DFT results

When ScCo2Sn [No. 221] is calculated with DFT (PBEsol), the E_f is -0.3 eV atom⁻¹.
When Hg3Be2S5 [R3m] is calculated with DFT (r2SCAN), the E_f is -0.5 eV atom⁻¹.
When ZnBe2S3 [No. 9] is calculated with PET-MAD-S 1.6 (machine-learned potential), the E_f is -1.2 eV atom⁻¹.
When ordered AgAl0.5Ga0.5STe [No. 5] is calculated with DFT (r2SCAN), the E_f is -0.5 eV atom⁻¹.
When Sr2Pt3LiBi4 [No. 115] is calculated with vdW-DF-C09 (remark: doubtful: it includes the strain energy of another functional's geometry), the E_f is -0.6 eV atom⁻¹.
We ran MS2 on Ga6NPAs4 [Pm] (remark: doubtful: it includes the strain energy of another functional's geometry) and found that its E_f is -0.3 eV atom⁻¹.
We ran PET-OMat-S (machine-learned potential) on Y5CuIn4 [No. 123] and found that its E_f is -0.5 eV atom⁻¹.
When Nb2W5 [No. 166] is calculated with DFT (PBEsol), the E_f is -0.1 eV atom⁻¹.
When Fe5Al4Ge [No. 123] is calculated with DFT (r2SCAN) (remark: doubtful), the E_f is -0.1 eV atom⁻¹.
We ran MACE-MPA-0 (machine-learned potential) on SrPbHgO2Cl2 [No. 8] and found that its E_f is -1.7 eV atom⁻¹.
When W5Al2CN2 [No. 166] is calculated with DFT (PBEsol), the E_f is 0.0 eV atom⁻¹.
When Ti3Mo [No. 74] is calculated with DFT (r2SCAN), the E_f is 0.0 eV atom⁻¹.
When In2CN2O2 [No. 194] is calculated with DFT (r2SCAN), the E_f is -0.9 eV atom⁻¹.
We ran hybrid DFT (HSE06) on Cu2HPTe4 [No. 1] (remark: doubtful: it includes the strain energy of another functional's geometry) and found that its E_f is 0.0 eV atom⁻¹.
We ran DFT (LDA) on Ba2Mg6Si2Ge [Ima2] (remark: doubtful: it includes the strain energy of another functional's geometry) and found that its E_f is -0.3 eV atom⁻¹.
We ran SevenNet-0 (machine-learned potential) on Mn2IrCo2PtAl2 [No. 115] and found that its E_f is -0.5 eV atom⁻¹.
We ran PET-MAD-S 1.6+D3(BJ) (machine-learned potential) on Al5C3N [No. 186] and found that its E_f is -0.5 eV atom⁻¹.
When NiAg8 [No. 139] is calculated with DFT (PBEsol), the E_f is 0.1 eV atom⁻¹.
We ran RPA@r2SCAN on MgIrLi2 [No. 139] and found that its E_f is -0.1 eV atom⁻¹.
When Pt2In [No. 194] is calculated with DFT (r2SCAN), the E_f is -0.4 eV atom⁻¹.
Measurements on MoTe2 (P21/m) find a formation enthalpy of -84 kJ/mol, or -0.2902 eV/atom (powder, 298.15 K, quoted from O'Hare and Hope). When MoTe2 [C2/m] is calculated with hybrid DFT (HSE06) (remark: doubtful: it includes the strain energy of another functional's geometry), the E_f is -0.3 eV atom⁻¹.
When CoCu7 [No. 10] is calculated with DFT (PBEsol), the E_f is 0.1 eV atom⁻¹.
When Mo3S2Te4 [P3m1] is calculated with r2SCAN+rVV10, the E_f is -0.3 eV atom⁻¹.
When ordered Hf0.5Zr1.5MoSi2 [No. 8] is calculated with r2SCAN+SOC (remark: doubtful: it includes the strain energy of another functional's geometry), the E_f is -0.8 eV atom⁻¹.
We ran DFT (LDA) on ordered PbHgS0.5Se1.5 [No. 8] (remark: doubtful: it includes the strain energy of another functional's geometry) and found that its E_f is -0.4 eV atom⁻¹.
We ran rSCAN on SrAu2SiS4 [I222] (remark: doubtful: it includes the strain energy of another functional's geometry) and found that its E_f is -0.9 eV atom⁻¹.
When TiTe [P-6m2] is calculated with DFT (r2SCAN), the E_f is -0.7 eV atom⁻¹.
When TaAlN [P4/nmm] is calculated with DFT (r2SCAN), the E_f is -0.7 eV atom⁻¹.
When WPt4Ir3 [No. 139] is calculated with hybrid DFT (HSE06) (remark: doubtful: it includes the strain energy of another functional's geometry), the E_f is -0.1 eV atom⁻¹.
We ran DFT (PBEsol) on BaAg2Si [No. 194] and found that its E_f is -0.2 eV atom⁻¹.
When La3YAu4Ge4 [No. 12] is calculated with optB86b-vdW (remark: doubtful: it includes the strain energy of another functional's geometry), the E_f is -0.9 eV atom⁻¹.
We ran BEEF-vdW on PdLi8 [I4/mmm] and found that its E_f is -0.1 eV atom⁻¹.